Calculated properties

BaTiAs2O8 (No. 147), +4.5% (0001) biaxial strain, out-of-plane dimension fixed; HSE06 hybrid DFT; mean nearest-neighbor separation: 1.822 Å; smallest first-neighbour distance of oxygen: 1.662 Å; longest O–neighbour distance in the first coordination sphere: 1.942 Å
NaBaLaBr6 (No. 143); PET-MAD-S 1.6 (machine-learned potential); polycrystalline shear modulus in the Voigt-Reuss-Hill approximation: 14.59 GPa; polycrystalline Young's modulus (Hill): 37.84 GPa; C11: 46.70 GPa; C12: 21.34 GPa; C13: 24.06 GPa; C33: 46.50 GPa
Pu3Ga (No. 99); DFT (PBEsol); volume per atom: 19 Å³/atom
LaCeCu2Si2 (P-3m1); HSE06 hybrid DFT; N(E) within ~0.2 eV of EF: 0.255 states/eV per atom; spin polarisation of the electronic states near the Fermi level: 19.65 %; maximum local spin moment: 0.971 Bohr magnetons
Ge3Cl4Br2 (P-3m1), on the lattice of Sn3Cl4Br2; rev-vdW-DF2; CBM effective mass: 0.63 mₑ
ordered Ba0.5Sr0.5ZrO3 (No. 44), +2% [100] uniaxial strain; AM05 (remark: doubtful); mh* (harmonic average over directions): 2.418 mₑ
Fe7Pd9 (No. 139); HSE06 hybrid DFT (remark: not the ground state); volume per atom: 15 Å³/atom
TaRuCu2 (No. 59); SevenNet-l3i5 (machine-learned potential); E_form: -0.2 eV/atom
ordered Ba0.5Sr0.5Bi2O6 (No. 12), +0.8% (001) biaxial strain; optPBE-vdW (remark: doubtful); mh* (harmonic average over directions): 4.160 mₑ
LaY2O4 (No. 63), +1.5% (001) biaxial strain; MACE-MPA-0 (machine-learned potential); volume per atom: 15 Å³/atom
La6SiPb2 (No. 38); SevenNet-l3i5 (machine-learned potential) (remark: doubtful); minimum optical phonon frequency ω_min at the Γ point (imaginary modes negative): 35.03 cm^-1
Zr6CrAs2 (P-62m), at 15 GPa; DFT (PBEsol); N(E) within ~0.2 eV of EF: 0.687 states/eV per atom
Rb5RhSeO2 (No. 123); DFT (PBEsol); minimum optical phonon frequency ω_min at the Γ point (imaginary modes negative): 29.77 cm^-1
TaCo2 (No. 227); MACE-MPA-0 (machine-learned potential); minimum optical phonon frequency ω_min at the Γ point (imaginary modes negative): 68.74 cm^-1
gray arsenic, +1.2% (0001) biaxial strain; r2SCAN+D3(BJ); volume per atom: 22 Å³/atom [experiment: unstrained As (R-3m): volume 21.53 Å³/atom (diffraction)]
ordered Mg0.25Hg0.75S0.5Se0.5 (No. 160); PBEsol+D3(BJ); minimum optical phonon frequency ω_min at the Γ point (imaginary modes negative): 11.25 cm^-1